DFT results

Calculations on CsCl-type RuGa (in the unit cell of RuAl) with DFT (r2SCAN) yield a density of states N(E) averaged over approximately EF ± 0.2 eV of 0.829 states/eV per atom and a ⟨vF⟩ of 5.093 10⁵ m/s.
Calculations on L12 MgAg3 (space group No. 221) (-2.4% biaxial strain in (001), no Poisson relaxation) with DFT (r2SCAN) yield a calculated VBM–CBM gap of 0.00 eV.
With GFN1-xTB (tight binding), we obtain for diamond cubic Sn a cell volume per atom of 34.4 Å³ per atom. In the lab, it shows a volume of 34.19 Å³/atom (diffraction).
With PET-OMat-S (machine-learned potential), we obtain for GeSi3 (space group P3m1) a Tr(κL)/3 at 300 K of 64.66 W/mK, a lattice thermal conductivity κ⊥ (normal to c) at 300 K of 71.72 W/mK, a κL along the c axis at 300 K of 50.56 W/mK and a direction-averaged lattice contribution to the thermal conductivity at 300 K with every element isotopically pure of 72.60 W/mK. When Si0.75Ge0.25 (alloy, amorphous) is measured, the thermal conductivity is 0.76 W/(m K) (298 K, sputtered film, out-of-plane) and the thermal conductivity is 0.76 W/(m K) (film, differential 3-omega).